rhombohedral CaBi2O4 (R-3m, #166), 2D sheet, 1 layer by r2SCAN+rVV10 => ionization potential 4.75 eV
monoclinic Ga4As3Sb (Pm, #6) by GFN1-xTB (tight binding) => cell volume per atom 25.3 Å3/atom
orthorhombic Zr3Pt3ZnAl2 (Amm2, #38), (010) surface, 18.3 Å film by r2SCAN meta-GGA => work function φ 3.96 eV
triclinic CuGaCl2I2 (P1, #1), Te_Cl center (site 1 of 2), 1 in 12 by HSE06 hybrid DFT => calculated largest energy gap near the Fermi level 1.842 eV, calculated energy separation between the highest filled and lowest empty states 1.488 eV, total spin moment per cell 1 Bohr magnetons, max. atomic spin moment ms 0.377 Bohr magnetons
monoclinic Ba2Ir2S3O (Pm, #6) by vdW-DF-cx (remark: doubtful: the cell and its end members may not have kept one structure) => energy of mixing ΔE_mix (reference states: BaIrO2 and BaIrS2, both in space group Cmcm) 70.66 meV per atom
tetragonal NiCu4 (I4/mmm, #139) by r2SCAN+rVV10 (remark: doubtful: it includes the strain energy of another functional's geometry) => formation enthalpy 0.02 eV atom⁻¹
orthorhombic CsRb2TaS2Se2 (Fmm2, #42) by DFT (PBEsol) => K0 16 GPa
monoclinic TiAl7 (C2/m, #12), neutral Ti_i center, 32-atom cell by HSE06 hybrid DFT => DOS near EF (about ±0.4 eV) 0.372 states/eV per atom
rhombohedral SnGe3S2Se2 (R3m, #160), (11-20) surface, 7.8 Å film by DFT (PBEsol) => electron affinity 4.03 eV
orthorhombic GaAlAsSb (Pmc21, #26), (010) surface, 7.2 Å film by WC => electron affinity 4.06 eV
orthorhombic MgCd2Hg2S5 (Imm2, #44), (100) surface, 4.1 Å film by HSEsol => calculated direct gap Eg,dir 2.500 eV
wolframite-type MgMoO4 (P2/c), Mn substituting for Mo, 1 in 4 by r2SCAN meta-GGA => calculated largest energy gap near the Fermi level 0.858 eV, calculated energy separation between the highest filled and lowest empty states 0.416 eV [experiment: MgMoO4 (C2/m): optical gap = 4.97 eV (the energy at which the edge's Urbach tails converge, from 100 to 500 K, by optical absorption, on a single crystal)]
tetragonal ScNiCu (I4mm, #107) by DFT (PBEsol) => K0 126 GPa
orthorhombic In3Ga2As3Sb2 (Imm2, #44) by HSE06 hybrid DFT => calculated energy gap 0.20 eV
alpha′-CoFe, Sc_Co center, 12.5% Sc by r2SCAN meta-GGA => DOS near EF (about ±0.4 eV) 0.410 states/eV per atom, spin polarization ratio near the Fermi energy -24.65 %, total spin moment per cell 34.28 Bohr magnetons, max. atomic spin moment ms 2.963 Bohr magnetons
rhombohedral Ba2PtNi (R3m, #160), (11-20) surface, 8.6 Å film by optPBE-vdW => net magnetization 0.02 μ_B/atom
alpha-boron, Be_B center (6-fold site), 1 in 48 by DFT-LDA (remark: doubtful: the moment doesn't fit the electron count, so bands are partly filled on this k-mesh) => total spin moment per cell 0.884 Bohr magnetons, max. atomic spin moment ms 0.090 Bohr magnetons
Zn3S2Te (P63mc), (10-10) surface, 10.3 Å film by HSE06 hybrid DFT => specific surface energy 0.53 J m-2
magnetite (iron(II,III) oxide), Cl_O center, 1 in 16 by HSE06 hybrid DFT => DOS near EF (about ±0.4 eV) 0.124 states/eV per atom, spin polarization ratio near the Fermi energy -100 %, total spin moment per cell 55 Bohr magnetons, max. atomic spin moment ms 4.182 Bohr magnetons
TaSi2 (P3212), Ir substituting for Ta, 1 in 9 by PET-OMat-S (machine-learned potential) => substitutional energy 1.41 eV
rhombohedral MnB2GeO6 (R-3, #148) by MS-PBEl => max. atomic spin moment ms 4.597 Bohr magnetons
Nb6MoSn (Pm-3), Pb substituting for Sn, 1 in 4 by v2-sregTM => DOS near EF (about ±0.4 eV) 0.744 states/eV per atom
trigonal Pd4Cu3Ga2 (P-3m1, #164) by HSE06 hybrid DFT => DOS near EF (about ±0.2 eV) 0.164 states/eV per atom
Pt2Ag7 (P-62m) by LAK (remark: doubtful: it includes the strain energy of another functional's geometry) => formation enthalpy 0.04 eV atom⁻¹
PdAu2Zn6 (C2/m), (001) surface, 7.8 Å film by DFT (PBEsol) => work function φ 4.67 eV
Sn2Ge2SeTe3 (R3m), neutral Se-on-Sn antisite (3-fold site), 32-atom cell by DFT (PBEsol) => calculated energy separation between the highest filled and lowest empty states 0.000 eV
orthorhombic titanium trisulfide (Cmcm, #63) by HLE17 => calculated energy gap 0.59 eV [experiment: TiS3 (P21/m): band gap = 1.3 eV]
monoclinic ZrTaC (C2/m, #12) by DFT (PBEsol) => DOS near EF (about ±0.2 eV) 0.703 states/eV per atom
tetragonal AgInGa2 (P4/mmm, #123), Au_Ag center, 1 in 8 by HSE06 hybrid DFT => DOS near EF (about ±0.4 eV) 0.321 states/eV per atom
RhSb, (001) film, about 10 Å thick by HISS (remark: doubtful) => DOS near EF (about ±0.2 eV) 0.271 states/eV per atom
orthorhombic Ba2Al4Si3Ge (C222, #21), Sn_Si center (5-fold site), 1 in 9 by r2SCAN+SOC => DOS near EF (about ±0.4 eV) 0.305 states/eV per atom
Rh2Pt (I4/mmm), (101) surface, 10.5 Å film by v2-sregTM => work function φ 4.88 eV